DFT-LDA run on hexagonal diamond silicon, -1% isotropic strain within the (10-10) plane finished: volume = 19.3 Å³/atom; vs experiment: unstrained Si (Fd-3m): volume 20.02 Å³/atom (300 K, diffraction)
PET-MAD-S 1.6 (machine-learned potential) run on anatase titanium dioxide finished: volume = 11.3 Å³/atom; vs experiment: volume 11.36 Å³/atom (diffraction)
WC run on Pb3Si3N8 [Pm] finished: volume = 13.8 Å³/atom
GGA-PBE run on CdZnSSe [Cm], -1.5% biaxial strain in the (010) plane finished: volume = 24.4 Å³/atom
PET-OMat-S (machine-learned potential) run on Hf2CoNi3Si4 [C222] finished: volume = 13.5 Å³/atom
GGA-PBE run on ordered Ga0.25In0.75P0.25As0.75 [Amm2] finished: volume = 27.3 Å³/atom
SevenNet-0 (machine-learned potential) run on MgB2TiO6 [R-3], -0.8% isotropic strain within the (11-20) plane finished: volume = 9.3 Å³/atom
DFT-LDA run on CdNSe3 [C2/m] finished: volume = 20.8 Å³/atom
GGA-PBE run on FeRu3Zn2Si2 [I4mm] finished: volume = 13.0 Å³/atom
PET-OMat-S+D3(BJ) (machine-learned potential) run on In2SeS [R3m], -1.5% uniaxial strain along [0001] finished: volume = 27.5 Å³/atom
GGA-PBEsol run on Cs2PbSe3 [C2/m], at 1.5 GPa finished: volume = 34.9 Å³/atom
GGA-PBEsol run on MgPbBi2 [P4/mmm], -1.2% biaxial strain in the (001) plane finished: volume = 27.9 Å³/atom
PET-OMAD-S (machine-learned potential) run on Sn4Ge7Si [P3m1], +0.8% isotropic strain within the (0001) plane finished: volume = 26.5 Å³/atom
PBE+D3(BJ) run on SbInSe2Te [R3m] finished: volume = 27.5 Å³/atom
GGA-PBE run on Sr2Mn6Si5 [I4/mmm] finished: volume = 16.9 Å³/atom
revPBE run on ordered Sc0.5Al0.5N [P4/mmm], -2.4% isotropic strain within the (100) plane finished: volume = 9.9 Å³/atom